K2Sb2Al2O7 (P-3m1): calculated and measured properties

### Lattice constant a
| source | value | notes |
|---|---|---|
| DFT-PBEsol | 5.656 Å | calculated |
| DFT-r2SCAN | 5.654 Å | calculated |
| measured | 5.633 Å | 293 K, diffraction |

### Lattice constant c
| source | value | notes |
|---|---|---|
| DFT-PBEsol | 8.07 Å | calculated |
| DFT-r2SCAN | 8.047 Å | calculated |
| measured | 8.045 Å | 293 K, diffraction |

### Volume
| source | value | notes |
|---|---|---|
| DFT-r2SCAN | 17.13 Å³/atom | calculated |
| PBE+D3 | 17.86 Å³/atom | calculated |
| r2SCAN+rVV10 | 16.78 Å³/atom | calculated |
| DFT-HSE06 | 17.43 Å³/atom | calculated |
| DFT-PBE | 18.02 Å³/atom | calculated |
| PET-MAD-S 1.6 (machine-learned potential) | 17.04 Å³/atom | calculated |
| PET-OMat-S+D3(BJ) (machine-learned potential) | 17.31 Å³/atom | calculated |
| r2SCAN0 | 16.87 Å³/atom | calculated |
| r2SCAN+D3(BJ)-ATM | 16.89 Å³/atom | calculated |
| DFT-PBEsol | 17.2 Å³/atom | calculated |
| the RPA on the volume (on r2SCAN's orbitals) | 17.14 Å³/atom | calculated |
| measured | 17.00 Å³/atom | 293 K, diffraction |